{"compound": "C6H4N2O4", "space_group": "P21/c", "method": "vdW-DF2", "median of the optical transition energies [eV]": 5.130}
{"compound": "Fe14CoNi", "space_group": "I4/mmm, No. 139", "system": "+2% biaxial strain in (001), no Poisson relaxation", "method": "MEAM (force field)", "energy relative to the unstrained structure [meV per atom]": 10.71, "direction-averaged in-plane stress σip (positive for tension) [GPa]": 6.992}
{"compound": "Ti2Co3Al", "space_group": "P4/mmm, No. 123", "method": "RPA@PBEsol", "remark": "doubtful: it includes the strain energy of another functional's geometry", "formation energy [eV atom⁻¹]": -0.42}
{"compound": "PtTe", "space_group": "P63/mmc", "method": "HSE", "calculated Eg [eV]": 0.00, "measured": "PtTe (R-3m): band gap = 0 eV (a metal, no gap)"}
{"compound": "Li2HPS4", "space_group": "P1, No. 1", "system": "-1% strain applied along the [100] axis", "method": "HSE", "calculated lowest direct bandgap [eV]": 3.768, "energy relative to the unstrained structure [meV per atom]": 0.155, "σ (uniaxial, tension positive) [GPa]": -0.206}
{"compound": "Rh2NiCuAl4", "space_group": "Amm2, No. 38", "system": "same cell size and shape as Co2NiCuAl4", "method": "r²SCAN", "compression modulus [GPa]": 264}
{"compound": "Au2Pb3", "space_group": "P63/mmc, No. 194", "method": "PET-OMat-S (machine-learned potential)", "polycrystalline shear modulus in the Voigt-Reuss-Hill approximation [GPa]": 10.67, "VRH-averaged elastic modulus E [GPa]": 30.04, "stiffness matrix element C11 [GPa]": 64.56, "stiffness matrix element C12 [GPa]": 46.95, "stiffness matrix element C13 [GPa]": 47.02, "stiffness matrix element C33 [GPa]": 77.19}
{"compound": "MoWB", "space_group": "P4/mbm", "method": "MACE-MPA-0 (machine-learned potential)", "formation energy [eV atom⁻¹]": -0.31}
{"compound": "Sr2MnNbO6", "space_group": "Fm-3m", "system": "started as Fm-3m", "method": "LAK", "density of states within about 0.2 eV of the Fermi energy [states/eV per atom]": 0.160, "spin polarisation near the Fermi level [%]": 100, "largest local magnetic moment (spin contribution) [μB]": 3.740}
{"compound": "BaCrS2", "space_group": "P4/nmm, No. 129", "system": "AFM ↑↓↑↓", "method": "mBEEF", "calculated Eg [eV]": 0.50}
{"compound": "Hf2TaS5Te", "space_group": "Cm, No. 8", "method": "TM", "remark": "doubtful: it includes the strain energy of another functional's geometry", "formation energy [eV atom⁻¹]": -1.33}
{"compound": "AuCu3-type PuAl3", "method": "r²SCAN", "remark": "not the ground state", "density of states within about 0.2 eV of the Fermi energy [states/eV per atom]": 1.304, "⟨vF⟩ [10⁵ m/s]": 2.320, "spin polarisation near the Fermi level [%]": 69.61, "largest local magnetic moment (spin contribution) [μB]": 5.057}